First-principles data

According to r2SCAN+D3(BJ), HfSeTe [P3m1] (at 1.5 GPa) (remark: without LO-TO splitting) has a maximum zone-center phonon frequency (no LO-TO splitting) of 220 cm⁻¹.

According to GFN1-xTB (tight binding), TiSi3C4 [P3m1] (remark: without LO-TO splitting) has a maximum zone-center phonon frequency (no LO-TO splitting) of 790 cm⁻¹.

According to SevenNet-0 (machine-learned potential), hR24-tungsten triboride (remark: without LO-TO splitting) has a maximum zone-center phonon frequency (no LO-TO splitting) of 887 cm⁻¹.

According to MACE-MPA-0 (machine-learned potential), platinum diantimonide (PtSb2) [Fm-3m] (remark: without LO-TO splitting) has a maximum zone-center phonon frequency (no LO-TO splitting) of 118 cm⁻¹. In the lab, PtSb2 (Pa-3) shows a highest zone-centre phonon of 202 cm⁻¹ (single crystal, 295 K, far-infrared reflectivity).